First-principles data

PBE+D3(BJ) run on Se (P3121), +1.5% biaxial strain in the (0001) plane (remark: without LO-TO splitting) finished: top zone-centre optical mode = 206 cm⁻¹ [experiment: unstrained Se (P3221): highest zone-centre phonon 237 cm⁻¹ (Raman-active A1 mode)]
PBE+D3(BJ) run on ZnAl2HfO6 (P-3m1, no. 164) (remark: without LO-TO splitting) finished: top zone-centre optical mode = 931 cm⁻¹
SevenNet-l3i5 (machine-learned potential) run on Ba2SnNbO6 (P4/mmm, no. 123) (remark: without LO-TO splitting) finished: top zone-centre optical mode = 554 cm⁻¹
PET-OMAD-S (machine-learned potential) run on In3GaSb2P2 (Cmm2, no. 35), external pressure of 4 GPa (remark: without LO-TO splitting) finished: top zone-centre optical mode = 327 cm⁻¹
PET-OMat-S+D3(BJ) (machine-learned potential) run on InGaSe2 (P63mc) (remark: without LO-TO splitting) finished: top zone-centre optical mode = 261 cm⁻¹
PET-OMAD-S (machine-learned potential) run on wurtzite InSb, (0001) biaxial strain, ε = -1% (remark: without LO-TO splitting) finished: top zone-centre optical mode = 176 cm⁻¹ [experiment: unstrained InSb (zincblende, F-43m): highest zone-centre phonon 179.6 cm⁻¹ (300 K, polarized micro-Raman)]
PET-OMAD-S (machine-learned potential) run on wurtzite CdTe (P63mc) (remark: without LO-TO splitting) finished: top zone-centre optical mode = 144 cm⁻¹ [experiment: CdTe (F-43m): highest zone-centre phonon 141 cm⁻¹ (Raman scattering)]
CHGNet 0.3.0 (machine-learned potential) run on TaS2, sheet (remark: without LO-TO splitting) finished: top zone-centre optical mode = 336 cm⁻¹
DFT-PBEsol run on KAsCO (R3m, no. 160) (remark: without LO-TO splitting) finished: top zone-centre optical mode = 1744 cm⁻¹
DFT (LDA) run on Ge3N4 (P31c), +1% biaxial strain in the (0001) plane, other dimensions held (remark: without LO-TO splitting) finished: top zone-centre optical mode = 877 cm⁻¹ [experiment: unstrained Ge3N4 (Fd-3m): highest zone-centre phonon 854 cm⁻¹ (polycrystal, Raman)]
PBE+D3(BJ) run on coloradoite (HgTe) (remark: without LO-TO splitting) finished: top zone-centre optical mode = 111 cm⁻¹ [experiment: HgTe (zinc blende, F-43m): highest zone-centre phonon 116 cm⁻¹ (film, 1.5 K, resonant Raman scattering)]
MACE-MPA-0 (machine-learned potential) run on La3BiAl2O9 (P4/mmm, no. 123) (remark: without LO-TO splitting) finished: top zone-centre optical mode = 802 cm⁻¹
Stillinger-Weber (force field) run on Cd3SeTe2 (Imm2) (remark: without LO-TO splitting) finished: top zone-centre optical mode = 237 cm⁻¹
PET-OMat-S (machine-learned potential) run on ScCd3C (Pm-3m, no. 221) (remark: without LO-TO splitting) finished: top zone-centre optical mode = 343 cm⁻¹
PET-OMat-S (machine-learned potential) run on ZrSi5C3Ge3 (P3m1) (remark: without LO-TO splitting) finished: top zone-centre optical mode = 832 cm⁻¹
DFT-PBE run on CsCl-type TiRu, under uniaxial strain of +1.2% in the [110] direction (remark: without LO-TO splitting) finished: top zone-centre optical mode = 222 cm⁻¹
DFT (LDA) run on ordered Al0.5Ga0.5 (P4/mmm, no. 123), external pressure of 2 GPa (remark: without LO-TO splitting) finished: top zone-centre optical mode = 249 cm⁻¹
SevenNet-l3i5+D3(BJ) (machine-learned potential) run on PbSiP2 (P3m1) (remark: without LO-TO splitting) finished: top zone-centre optical mode = 505 cm⁻¹
PET-OMat-S+D3(BJ) (machine-learned potential) run on Zr3Si3N8 (P-6, no. 174) (remark: without LO-TO splitting) finished: top zone-centre optical mode = 943 cm⁻¹
DFT-PBEsol run on LiAlS2 (P3m1) (remark: without LO-TO splitting) finished: top zone-centre optical mode = 562 cm⁻¹
CHGNet 0.3.0 (machine-learned potential) run on K2La2V3O10 (I4/mmm) (remark: without LO-TO splitting) finished: top zone-centre optical mode = 812 cm⁻¹
PBE+D3(BJ) run on KCuH2O2 (C2) (remark: without LO-TO splitting) finished: top zone-centre optical mode = 3550 cm⁻¹
PBE+D3(BJ) run on CuScCl4 (P2/m) (remark: without LO-TO splitting) finished: top zone-centre optical mode = 327 cm⁻¹
MACE-MPA-0 (machine-learned potential) run on LiMgH2 (P4/mmm, no. 123) (remark: without LO-TO splitting) finished: top zone-centre optical mode = 1502 cm⁻¹